tetragonal YCu4Zn2 in #139, (101) surface plane, slab thickness = 11.6 Å / r²SCAN+SOC / density of states within about 0.2 eV of the Fermi energy 0.489 states/eV per atom
Cs2MgCl4 in I4/mmm / r2SCAN meta-GGA / Hill shear modulus 8.87 GPa / Hill-averaged Young's modulus 23.34 GPa / elastic stiffness constant C11 39.39 GPa / elastic stiffness constant C12 13.09 GPa / elastic stiffness constant C13 11.49 GPa / elastic stiffness constant C33 39.05 GPa
tetragonal ErTiGe in #129 / r2SCAN meta-GGA / volume 21.1 Å³ per atom [observed: volume 20.22 Å³/atom (diffraction)]
vysotskite (palladium(II) sulfide) / HSE06 hybrid DFT / computed widest gap in the density of states around EF 0.876 eV / computed energy separation between the highest filled and lowest empty states 0.876 eV [observed: optical gap 1.6 eV (at an unstated temperature)]
hexagonal ScNi6P4 in #187, neutral vacancy on the Ni sublattice (11-fold site), 33-atom simulation cell / DFT (PBEsol) / density of states within about 0.4 eV of the Fermi energy 0.524 states/eV per atom
Y4Ru6SiGe9 in P1, middle pair / r2SCAN meta-GGA (remark: doubtful: the reference from which the result counts may be unsound) / defect pairing energy (negative when pairing is favourable) -0.043 eV
CuCrS2 in R3m, (11-20) surface, 3.5 Å film / DFT (PBEsol) / mean nearest-neighbour (NN) spacing 2.215 angstrom / film thickness (nucleus to nucleus) 2.136 angstrom / shortest interatomic distance d_min 2.201 angstrom
hexagonal TbIr3B2 in #191, Ga dopant on a B site, site fraction 1/12 / r2SCAN meta-GGA (remark: doubtful: it includes the strain energy of another functional's geometry) / substitutional energy 0.15 eV